r2SCAN+rVV10 gives Rb3La3UTe8 [R-3m] a U local moment of 2.16 Bohr magnetons.

r2SCAN predicts that tetragonal Ru₅Ta₂SiB₂ [P4/mbm, tetragonal] has a L* of 77, an a* of 0.00, a b* value of 2 and a CIELAB chroma C* of 2.

r2SCAN+rVV10 gives triclinic C₁₆H₁₀O₂S [P-1, triclinic] a stiffness coefficient c24 of -1.3 GPa, a stiffness coefficient c25 of 1.1 GPa, a stiffness coefficient c26 of 5.9 GPa, a stiffness coefficient c34 of 2.0 GPa, a stiffness coefficient c35 of -2.0 GPa and a stiffness coefficient c36 of -1.2 GPa.

r2SCAN+rVV10 predicts that monoclinic Th₂LiRb₃Te₆ [C2/m, monoclinic] has a distance to the convex hull of 11 meV per atom, an E_coh of 4.07 eV/atom, a density ρ of 5.38 g/cc and an energy of formation including the spin-orbit interaction of -1.415 eV/atom.

r2SCAN+rVV10 predicts that Ca2PbBr6 [C2/m] has a ΔHf of -1.87 eV/atom.

r2SCAN predicts that rhombohedral AlSc₂YS₆ [R3, rhombohedral] has a splitting of the top two valence bands of 0.00 eV.

r2SCAN gives tetragonal Ni₃Sc₂Ca [P4/mmm, tetragonal] a V/N of 16.9 Å³/atom.

r2SCAN gives tetragonal PtIr₃Sr₂Sb₄ [P-4m2, tetragonal] a Drude plasma energy ħΩ_p of 4.05 eV, a root mean square (RMS) electron velocity on the Fermi surface of 5.39 ×10⁵ m/s, a figure of merit ρ0λ of 16.9 ×10⁻¹⁶ Ω m², a smallest intraband plasma frequency of 2.31 eV, a max. plasma freq. of 4.68 eV and a ρ × λ (best axis) of 12.3 ×10⁻¹⁶ Ω m².

r2SCAN predicts that monoclinic In₃RhMg₃ [C2/m, monoclinic] has a real part of the relative permittivity at 633 nm of -11 and an Im(ε) at 633 nm of 24.

HSE06 gives KSn2Se4 [Cm] a calculated VBM–CBM gap of 2.04 eV.

r2SCAN gives tetragonal KBr₂F₁₁ [I4/mcm, tetragonal] a conduction-band effective mass parallel to the ab plane of 2.5 m_e and an electron effective mass me* along the c direction of 15 m_e.

r2SCAN+U gives triclinic FeSr₂SbO₆ [P-1, triclinic] an O 2p electron count per atom (filled states) of 5.2 and an occupied O 2p band center relative to the valence band maximum of -2.28 eV.

r2SCAN gives orthorhombic Pd₃TiZr₂ [Imma, orthorhombic] a ΔHf of -0.57 eV/atom.

r2SCAN predicts that rhombohedral Al₂CuZr [R-3m, rhombohedral] has a ΔHf of -0.52 eV/atom.

r2SCAN gives orthorhombic IrCo [Pnma, orthorhombic] a zz component of the Co electric-field-gradient tensor in its principal axis system of 0.64 ×10²¹ V/m², an EFG asymmetry parameter η at the Co site of 0.46, a Co quadrupolar coupling magnitude of 6.46 MHz and a highest Co NQR frequency of 1.35 MHz.

r2SCAN predicts that orthorhombic Ga₄Ag₅Sr₂ [Fmmm, orthorhombic] has a V/N of 21.8 Å³/atom.

r2SCAN+rVV10 gives monoclinic SnSbSe₄ [P2/m, monoclinic] a ΔHf of -0.30 eV/atom.

r2SCAN gives tetragonal Bi₂Zr₄Sb [I-42d, tetragonal] a V/N of 24.1 Å³/atom.

r2SCAN predicts that orthorhombic Ni₂Y₆Te [Immm, orthorhombic] has a ΔHf of -0.44 eV/atom.

r2SCAN+U gives AgCoF3 [C2/m] a V/N of 13.4 Å³/atom.

r2SCAN gives tetragonal CrWB₂ [I-4m2, tetragonal] a density of electronic states at εF of 0.27 per eV per atom.

r2SCAN gives orthorhombic V₄Eu₃LaO₁₆ [C222, orthorhombic] a zz component of the La electric-field-gradient tensor in its principal axis system of -2.53 ×10²¹ V/m², an EFG asymmetry parameter η at the La site of 0.59, a La quadrupolar coupling magnitude of 12.6 MHz and a highest La NQR frequency of 2.60 MHz.

r2SCAN predicts that tetragonal AlGaCu₂Pd₂Zr₂ [P-4m2, tetragonal] has a nearest-neighbour Pd–Al distance of 2.72 Å, a nearest-neighbour Zr–Pd distance of 2.72 Å, a nearest-neighbour Zr–Cu distance of 2.73 Å and a nearest-neighbour Cu–Ga distance of 2.74 Å.

r2SCAN predicts that monoclinic CaNa₂Ge₆O₁₄ [C2, monoclinic] has a ⟨q_Bader⟩(Na) of 0.90 e, a ⟨q_Bader⟩(Ca) of 1.66 e, a ⟨q_Bader⟩(Ge) of 2.49 e and a ⟨q_Bader⟩(O) of -1.31 e.

r2SCAN+U gives Ca3Co2O7 [Cc] a distance to the convex hull of 83 meV per atom and a density ρ of 4.35 g/cc.

HSE06 gives trigonal Ag₂KCs₃H₆ [P-3m1, trigonal] a calculated lowest direct bandgap of 3.43 eV and a calculated band gap in the presence of spin-orbit coupling of 3.08 eV.

r2SCAN gives monoclinic Sc₆SiAs₂Se₃ [C2/m, monoclinic] an As 4p electron count per atom (filled states) of 4.1, an occupied As 4p band center relative to the Fermi level of -3.39 eV, a Se 4p electron count per atom (filled states) of 4.8 and an occupied Se 4p band center relative to the Fermi level of -4.72 eV.

r2SCAN gives cubic Ga₄Pt₄Sr₃ [I-43m, cubic] a N_4d(EF) of Sr in states/(eV·Sr atom) of 0.25, a N_5d(EF) of Pt in states/(eV·Pt atom) of 0.17, a N_4s(EF) of Ga in states/(eV·Ga atom) of 0.061 and a N_4p(EF) of Ga in states/(eV·Ga atom) of 0.34.

r2SCAN predicts that hexagonal GaZrNi₂ [P6₃/mmc, hexagonal] has a V/N of 14.4 Å³/atom. In experiments on GaZrNi2 (Fm-3m), the volume is 14.21 Å³/atom (diffraction).

r2SCAN+rVV10 predicts that trigonal UHg₃F₆ [P-31m, trigonal] has a density of electronic states at εF of 0.083 per eV per atom.

r2SCAN predicts that hexagonal AuMg₅ [P-62m, hexagonal] has an interband imaginary permittivity ε″ at 0.5 eV of 64, an interband imaginary permittivity ε″ at 0.75 eV of 26, an interband imaginary permittivity ε″ at 1 eV of 41, an interband imaginary permittivity ε″ at 1.25 eV of 66, an interband imaginary permittivity ε″ at 1.5 eV of 70 and an interband imaginary permittivity ε″ at 2 eV of 23.

r2SCAN predicts that orthorhombic Au₂CuZr [Pmmn, orthorhombic] has a zz component of the Zr electric-field-gradient tensor in its principal axis system of 2.18 ×10²¹ V/m², an EFG asymmetry parameter η at the Zr site of 0.07, a Zr quadrupolar coupling magnitude of 9.27 MHz, a highest Zr NQR frequency of 2.78 MHz, a zz component of the Cu electric-field-gradient tensor in its principal axis system of 1.60 ×10²¹ V/m² and an EFG asymmetry parameter η at the Cu site of 0.97.